Calculated properties

PBEsol run on orthorhombic Ti3Nb3Ge4 in Amm2, neutral Ge vacancy (site 2 of 3), 40-atom simulation cell finished: electronic density of states near the Fermi level (within about 0.4 eV) = 0.536 states/eV per atom
HSE06 run on MgCdS2 in Pna21, (100) surface, 10.6 Å film finished: average nearest-neighbour interatomic distance = 2.419 Å, distance between the top and bottom atomic planes of the slab = 8.674 Å, closest atom–atom distance = 2.324 Å
r2SCAN run on tetragonal CuBS2 in I-42d finished: lattice constant a = 4.991 Å, c lattice constant = 9.037 Å [measured: a = 5.044, c = 8.947 Å (powder X-ray diffraction)]
PBEsol run on ScPd7Ge2 in I4/mmm, (100) surface, 6.0 Å film finished: specific surface energy = 1.62 J/m^2